DFT results

PBEsol gives α-CaF2 an average volume per atom of 13.3 Å3/atom. In the lab, it shows a volume of 13.59 Å³/atom (298 K, diffraction). r²SCAN+D3(BJ) predicts that Sc4RhIn (space group P4/mmm) has an average volume per atom of 20.8 Å3/atom. r2SCAN gives Pb3Zn2S5 (space group C2/m) an average volume per atom of 25.2 Å3/atom. PBEsol gives YSc2Rh3Ni6 (space group C2/m) an average volume per atom of 13.5 Å3/atom. rMS-RPBEl gives Cu2ZnSiSTe3 (space group Cm) an average volume per atom of 24.3 Å3/atom. r2SCAN predicts that CuSi2P3 (space group Imm2) (biaxially strained by -3% in the (100) plane) has an average volume per atom of 17.1 Å3/atom. r2SCAN gives MgCd2Zn2O5 (space group Imm2) an average volume per atom of 13.4 Å3/atom. AM05 gives Mg3Cd3HfO8 (space group C2/m) an average volume per atom of 12.5 Å3/atom. SCAN+rVV10 predicts that alpha-quartz SiO2 (space group P3221) has an average volume per atom of 12.3 Å3/atom. As measured, SiO2 (P3221) has a volume of 12.58 Å³/atom (298 K, diffraction). PBEsol gives H8PNF2 (space group F-43m) an average volume per atom of 7.4 Å3/atom. r²SCANh+SOC gives Hg2BeSeTe2 (space group Imm2) (at 3 GPa) an average volume per atom of 26.8 Å3/atom. r2SCAN gives WRh2Cu (space group Fmmm) an average volume per atom of 13.6 Å3/atom.